Calculated properties

Calculations on ordered CuSe0.5Te0.5 (P-6m2) (+1.6% uniaxial deformation along [0001]) with LDA (remark: without LO-TO splitting) yield a highest phonon wavenumber at q = 0 (without LO–TO splitting) of 188 cm⁻¹.
Calculations on WMoN2 (P63/mmc) (+3% biaxial strain in the (0001) plane) with GGA-PBEsol yield a mean atomic volume of 10.3 Å^3/atom.
With PBE0@PBE, we obtain for Cs2AgInCl6 double perovskite (Fm-3m) a calculated bandgap of 3.15 eV.
With GGA-PBEsol, we obtain for O6 Sr2 Ti1 Zr1 (I4/m) an energy per atom referenced to the P4/mmm structure of -37.84 meV/atom.
Calculations on CdI2-type HfS2 ((0001) biaxial strain, ε = -1.5%) with r²SCAN yield a calculated bandgap of 1.07 eV. Experimentally, unstrained HfS2 (P-3m1) has a band gap of 1.96 eV (indirect).
With SevenNet-0 (machine-learned potential), we obtain for SrCd2P2 (P-3m1) a lowest zone-center optical phonon frequency (negative if imaginary) of 67.72 cm⁻¹.
With GGA-PBEsol, we obtain for a 2D slab of As2 S3 (uniaxial strain of +1% in the sheet plane, transverse to the shortest primitive vector) a VBM depth below vacuum of 5.76 eV.
With WC, we obtain for a sheet of FeS an electronic DOS in a window of about ±0.2 eV centered on the Fermi energy of 0.490 states/eV per atom.
Calculations on GeSi3O8 (Immm) (+2.25% biaxial strain in the (001) plane) with GGA-PBEsol yield a calculated bandgap of 3.35 eV.
With PBE+D3(BJ), we obtain for Cd1 Cl2 (R-3m) (+2% uniaxial deformation along [11-20]) an elastic strain energy of 1.101 meV/atom and a uniaxial stress (tension positive) of 0.805 GPa.
Calculations on Pd3Fe (C2/m) with GGA-PBEsol yield a ρ_calc of 11.14 g/cc, a mean nearest-neighbor separation of 2.649 angstrom, a unit-cell edge length a of 8.961 angstrom, a unit cell dimension b of 2.722 angstrom, a lattice parameter c of 4.678 angstrom and a cell angle beta (conventional cell) of 101.4 degrees.
With GGA-PBEsol, we obtain for a 2D slab of Mg1 P2 S6 Sn1 (-1.6% in-plane biaxial strain) an electron affinity (EA) of 3.81 eV.
Calculations on a 2D slab of S1 Se5 Sn3 (+2% in-plane biaxial strain) with SevenNet-l3i5 (machine-learned potential) yield an elastic strain energy of 5.853 meV/atom and a mean normal membrane stress (tension positive) of 1.027 N/m.
With GGA-PBE, we obtain for Ag2 In1 O4 Sc1 (P-3m1) ((0001) biaxial strain, ε = -1%) a calculated direct gap Eg,dir of 1.656 eV.
Calculations on Al1 C2 Mo3 (P63/mmc) ((0001) biaxial strain, ε = +2.4%) with r²SCAN yield a relative change in the (0001) interplanar spacing of -1.995 %.
Calculations on N4 Pb1 Si2 (Cc) (using the GeSi2N4 cell parameters) with GGA-PBE yield a calculated bandgap of 1.74 eV.
Calculations on YAlO3 (R32) with AM05 (remark: doubtful) yield a direction-averaged hole mass mh (harmonic mean) of 1.679 m0.
Calculations on As1 O4 Sc1 (I41/a) with r²SCAN (remark: doubtful: it includes the strain energy of another functional's geometry) yield a ΔEf of -2.50 eV atom⁻¹.
Calculations on Ag2 F6 In1 Sc1 (Fm-3m) with r²SCAN yield a calculated bandgap of 0.28 eV.
Calculations on ordered W0.125Mo0.875N (P2/m) with GGA-PBE yield a mean atomic volume of 10.1 Å^3/atom.
Calculations on Pt2 Si3 (P63/mmc) ((0001) biaxial strain, ε = +0.8%) with PET-MAD-S 1.6 (machine-learned potential) yield an elastic strain energy of 1.630 meV/atom and an average in-plane stress (tensile positive) of 2.017 GPa.
Calculations on Al2 Ga1 In1 P4 (Pm) (+1.5% uniaxial deformation along [010]) with GLLB-SC yield an average electron effective mass of 0.31 m0.
Calculations on rock salt CaS (Fm-3m) (at 2 GPa) with GGA-PBEsol yield a mean atomic volume of 21.6 Å^3/atom. As measured, CaS (Fm-3m) at ambient pressure has a volume of 23.03 Å³/atom (diffraction).
With GGA-PBE, we obtain for zinc blende Si0.5Ge0.5 ((001) biaxial strain, ε = -0.75%) an elastic strain energy of 1.136 meV/atom and an average in-plane stress (tensile positive) of -1.115 GPa.
Calculations on Ge1 S2 Si1 Zr2 (P-4m2) ((001) biaxial strain, ε = +1.6%) with GGA-PBEsol yield an elastic strain energy of 7.763 meV/atom and an average in-plane stress (tensile positive) of 4.506 GPa.
Calculations on La3FeAl2O9 (P4/mmm) (-3% biaxial strain in the (001) plane) with LDA yield an electronic DOS in a window of about ±0.4 eV centered on the Fermi energy of 0.152 states/eV per atom and a spin polarization around the Fermi energy of -39.80 %.
With SCAN, we obtain for Mo2 O12 Re1 W1 (I4mm) (+2.4% uniaxial deformation along [001]) (remark: doubtful) an electronic DOS in a window of about ±0.4 eV centered on the Fermi energy of 0.138 states/eV per atom.
Calculations on CuAu-ordered GaAs0.5P0.5 (P-4m2) ((001) biaxial strain, ε = -3%) with PET-OMat-S+D3(BJ) (machine-learned potential) yield a mean atomic volume of 20.8 Å^3/atom.
With GGA-PBEsol, we obtain for As1 Ga3 O12 P2 (C2) ((100) biaxial strain, ε = +0.8%) (remark: without LO-TO splitting) a highest phonon wavenumber at q = 0 (without LO–TO splitting) of 1155 cm⁻¹.
Calculations on Si2N2O (Cmc21) (-1% uniaxial strain along [100]) with PBE+D3(BJ) yield a calculated direct gap Eg,dir of 5.008 eV.
With SCAN, we obtain for O1 Sn1 (Cmce) (remark: doubtful: it includes the strain energy of another functional's geometry) a ΔEf of -1.25 eV atom⁻¹. In experiments on O1 Sn1 (P4/nmm), the formation enthalpy is -68.4 kcal/mol (single crystal, 298 K).
Calculations on a 2D slab of Bi2 Mn1 Te4 with GGA-PBEsol yield a calculated bandgap of 0.54 eV.